Simulation summary

Calculations on chalcopyrite AgAlS$_2$ in I-42d, no. 122 with HSE06 hybrid DFT yield a maximum zone-centre vibrational frequency of the computational cell of 439.6 cm⁻¹.
Calculations on NaAuO$_2$ in Cmcm, no. 63 with r2SCAN meta-GGA yield a Tr(κ$_L$)/3 at 300 K of 6.382 W/mK and a Tr(κ$_L$)/3 at 300 K with zero isotopic mass variance of 6.389 W/mK.
Calculations on Hf$_3$NbTa$_4$Ge$_4$ in Amm2, no. 38 with GGA-PBEsol (remark: doubtful: the cell and its end members may not have kept one structure) yield a mixing enthalpy with respect to I4/mmm HfTaGe and I4/mmm NbTaGe of -9.504 meV atom⁻¹.
With r2SCAN meta-GGA, we obtain for Hf$_2$WN in Immm, no. 71 a D(E) averaged from about 0.2 eV below to about 0.2 eV above E$_F$ of 0.548 states/eV per atom and an avg. Fermi velocity v$_F$ of 3.313 10⁵ m/s.
With GGA-PBEsol, we obtain for Hg$_4$S$_2$SeTe in R3m, no. 160 an elastic stiffness coefficient c$_{44}$ of 12.05 GPa, a polycrystalline Poisson's ratio ν (Hill average) of 0.374, a polycrystalline longitudinal sound velocity of 2.988 km/s, a v$_t$ (polycrystal) of 1.341 km/s and a Θ$_D$ (elastic) of 147.6 K.
Calculations on PdSiS$_3$ in C2/m, no. 12 with r2SCAN+rVV10 yield a lowest q = 0 optical phonon frequency ν$_{opt}$ (minus sign if imaginary) of 51.87 cm⁻¹.
Calculations on LaCuP in P6$_3$/mmc, no. 194 with GGA-PBEsol yield a compression modulus of 108 GPa.
With PET-OMAD-S+D3(BJ) (machine-learned potential), we obtain for MgHg2Zn3Te6 in P3m1 (-1.2% uniaxial strain along [0001]) a cell volume per atom of 30 A^3/atom.
With GGA-PBEsol, we obtain for In2HfBr2I4 in C2/m an E$_f$ of -1.0 eV/atom.
Calculations on Hf$_2$V$_3$Pt in R-3m, no. 166 (-0.75% uniaxial strain along [0001]) with r2SCAN meta-GGA yield a cell volume per atom of 16 A^3/atom.
With r2SCAN meta-GGA, we obtain for ZrScRh10 in C2/m (-0.75% uniaxial strain along [100]) a unit-cell parameter a of 7.664 Å, a cell length b of 7.732 Å, a unit cell dimension c of 6.212 Å, a density of 11.05 g/cm^3, a mean nearest-neighbour (NN) spacing of 2.687 Å and a distance from zirconium to the closest atom in its first coordination shell of 2.722 Å.
Calculations on LaAuSn in P6$_3$mc, no. 186 (+2% biaxial strain in the (0001) plane, other dimensions held) with OFR2 yield an E(ε) − E(0) of 12.98 meV atom⁻¹ and a mean in-plane normal stress in the tension-positive convention of 3.812 GPa.
With r2SCAN+SOC, we obtain for Mg2ScAg in P4mm a cell volume per atom of 21 A^3/atom.
Calculations on AgAlS3SnTe in P1 with MACE-MPA-0+D3(BJ) (machine-learned potential) yield an E$_f$ of -0.5 eV/atom.
Calculations on β-SeO2 in Pmc21 (-1.6% biaxial strain in the (001) plane) with r2SCAN+D3(BJ) (remark: without LO-TO splitting) yield a highest Γ-point phonon frequency of 930 cm⁻¹.
With DFT-LDA, we obtain for LiYRhAs in F-43m a calculated band-gap energy of 0.5 eV.
Calculations on Sc$_3$Au$_2$Sn$_3$ in P-62m, no. 189 with PET-OMat-S (machine-learned potential) yield a compression modulus of 82 GPa.
Calculations on ZrTi$_2$Ru$_3$ in P4/mmm, no. 123 with AM05 yield an E$_f$ of -0.7 eV/atom.
Calculations on Zr$_3$InN in Pm-3m, no. 221 with r2SCAN meta-GGA yield a cell volume per atom of 18 A^3/atom.
With r2SCAN+D3(BJ), we obtain for Hf$_2$TaReS$_4$Se$_4$ in C2/m, no. 12 a density of 7.537 g/cm^3, a mean nearest-neighbour (NN) spacing of 2.498 Å, a unit-cell parameter a of 12.14 Å, a cell length b of 6.967 Å, a unit cell dimension c of 8.550 Å and an angle β between the conventional lattice vectors a and c of 134.6 °.
With GGA-PBEsol, we obtain for AgIrS$_2$ in R-3m, no. 166 (remark: doubtful: the gap is so narrow that the bands may be inverted) an electron effective mass of 0.28 m₀.
With r2SCAN meta-GGA, we obtain for Be$_2$PN$_3$ in Cmc2$_1$, no. 36 a calculated lowest direct bandgap of 5.769 eV.
With GGA-PBEsol, we obtain for LaRuAsO in P4/nmm a unit-cell parameter a of 4.093 Å, a unit cell dimension c of 8.419 Å, a density of 7.792 g/cm^3 and a mean nearest-neighbour (NN) spacing of 2.391 Å. As measured, it has a = 4.119 Å.
With rVV10, we obtain for NaAlP$_2$Se$_3$S$_3$ in P1, no. 1 an electron effective mass of 0.34 m₀.